{"compound": "TaRhCoZn", "space_group": "I4̄m2", "system": "at 5 GPa", "method": "HSE06", "computed Eg [eV]": 0.0}
{"compound": "Y₂TeSeF₂", "space_group": "C2/m", "system": "+0.5% biaxial strain in the (010) plane", "method": "PBEsol", "computed Eg [eV]": 0.7}
{"compound": "ScInSe₂", "space_group": "P6₃/mmc", "method": "HSE06", "computed smallest valence-to-conduction band gap at the same k-point [eV]": 1.733}
{"compound": "CsInW₂O₈", "space_group": "P3̄m1", "method": "GW (G₀W₀@r²SCAN)", "computed Eg [eV]": 6.9}
{"compound": "Sr₂Au₃Pb", "space_group": "R3̄m", "method": "HISS", "computed Eg [eV]": 0.0}
{"compound": "MgGa2S3Se", "space_group": "P1", "method": "LDA", "ΔHf [eV atom⁻¹]": -1.0}
{"compound": "CuAlSO", "space_group": "P2/m", "method": "MACE-MPA-0 (machine-learned potential)", "remark": "doubtful: the cell and its end members may not have kept one structure", "E_mix (ref. CuAlO₂ and CuAlS₂, both R3̄m) [meV per atom]": 206.9}
{"compound": "La₂Rh₃Ge", "space_group": "R3̄m", "method": "vdW-DF2", "remark": "without LO-TO splitting", "maximum zone-center phonon frequency (no LO-TO splitting) [cm⁻¹]": 203}
{"compound": "ZnSiAsP", "space_group": "I2₁2₁2₁", "method": "r²SCAN50", "remark": "doubtful: it includes the strain energy of another functional's geometry", "E_mix (ref. ZnSiP₂ and ZnSiAs₂, both I4̄2d) [meV per atom]": 7.387}
{"compound": "K₃YNb₂O₈", "space_group": "P3̄m1", "method": "PBEsol", "incompressibility [GPa]": 42}
{"compound": "NbVW", "space_group": "P3̄m1", "system": "+5.4% shear strain between [0001] and [1-100]", "method": "HISS", "remark": "doubtful: it relaxed to a cell whose proportions differ from the given one's by over 8%; without LO-TO splitting", "maximum zone-center phonon frequency (no LO-TO splitting) [cm⁻¹]": 299}
{"compound": "AuAlS2", "space_group": "P63/mmc", "method": "r²SCAN+D4", "static εr": 10}
{"compound": "Li₂SrSe₂", "space_group": "P3̄m1", "method": "SCAN+rVV10", "atomic volume [Å³/atom]": 23}
{"compound": "Mg₂NCl", "space_group": "R3̄m", "method": "r2SCAN", "crystal density [g/cm³]": 2.920, "average nearest-neighbor distance [Å]": 2.296, "a-axis lattice constant [Å]": 3.293, "cell length c [Å]": 17.82, "average of the 3 shortest interatomic distances from the Mg site [Å]": 2.149, "expt.": "a = 3.299, c = 17.857 Å (powder X-ray diffraction)"}
{"compound": "CoCrO₃", "space_group": "R3̄", "method": "HSE06", "atomic volume [Å³/atom]": 9}
{"compound": "HfCr₂SiC₄", "space_group": "P3m1", "method": "PBEsol", "Hill-averaged shear modulus GH [GPa]": 41.40, "polycrystalline Young's modulus (Hill) [GPa]": 116.2, "second-order elastic constant C11 [GPa]": 313.2, "second-order elastic constant C12 [GPa]": 179.8, "second-order elastic constant C13 [GPa]": 131.7, "second-order elastic constant C33 [GPa]": 292.6}
{"compound": "Hf₂InN", "space_group": "P6₃/mmc", "method": "PBEsol", "lowest ω_opt(Γ) (< 0 if imaginary) [cm⁻¹]": 50.49, "basal-plane resistivity due to electron-phonon scattering at 300 K [micro-ohm cm]": 22.19, "c-axis resistivity due to electron-phonon scattering at 300 K [micro-ohm cm]": 25.33, "λ": 0.330, "average distance an electron travels between collisions at 300 K [nm]": 8.392}
{"compound": "Cs₄Cu₃Ag", "space_group": "Pmm2", "system": "+2% biaxial strain in the (001) plane", "method": "BEEF-vdW", "remark": "without LO-TO splitting", "maximum zone-center phonon frequency (no LO-TO splitting) [cm⁻¹]": 133}
{"compound": "Hf2Mn3Fe", "space_group": "R-3m", "method": "HSEsol", "magnetic moment per atom [μB/atom]": 1.8}
{"compound": "MgIrZn", "space_group": "Imma", "method": "r2SCAN", "atomic volume [Å³/atom]": 16}
{"compound": "RhPt₂", "space_group": "Immm", "method": "PBEsol", "atomic volume [Å³/atom]": 15}
{"compound": "Ca₂MgSi₃", "space_group": "R3̄m", "method": "PET-MAD-S 1.6 (machine-learned potential)", "ΔHf [eV atom⁻¹]": -0.3}
{"compound": "ZnGeTeO6", "space_group": "P312", "method": "PBEsol", "static εr": 14}
{"compound": "BaHOBr", "space_group": "P63mc", "method": "PBEsol+D3(BJ)", "mean high-frequency relative permittivity": 3.038, "zero-frequency electronic refractive index (directional average)": 1.743, "optical birefringence (extraordinary minus ordinary)": 0.000}
{"compound": "YIr₃B₂", "space_group": "P6/mmm", "method": "PBEsol+SOC", "computed Eg [eV]": 0.0}
{"compound": "NbSn₂", "space_group": "I4/mcm", "method": "rSCAN", "DOS within ~0.2 eV of EF [states/eV per atom]": 0.587}
{"compound": "ordered Bi₂S₁.₅Se₀.₅Te", "space_group": "R3m", "method": "LDA", "atomic volume [Å³/atom]": 28}
{"compound": "TiS₂", "space_group": "P4₂/mnm", "method": "LDA", "atomic volume [Å³/atom]": 18, "expt.": "TiS2 (C2/m): volume = 39.12 Å³/atom (diffraction)"}
{"compound": "CsCl-type CoSi", "system": "-0.5% uniaxial strain along [001]", "method": "PBEsol+DMFT", "computed Eg [eV]": 0.0}
{"compound": "ordered FeSn₀.₅Ge₀.₅", "space_group": "Fm3̄m", "system": "on the lattice of Fe2AlGe", "method": "PBEsol", "lowest ω_opt(Γ) (< 0 if imaginary) [cm⁻¹]": 242.3}
{"compound": "ordered Ge₀.₁₂₅Si₀.₈₇₅", "space_group": "I4̄2m", "system": "+3% biaxial strain in the (001) plane", "method": "HLE17", "computed smallest valence-to-conduction band gap at the same k-point [eV]": 1.241}
{"compound": "MnAu4", "space_group": "C2/m", "method": "HISS", "remark": "not the ground state", "computed Eg [eV]": 0.0}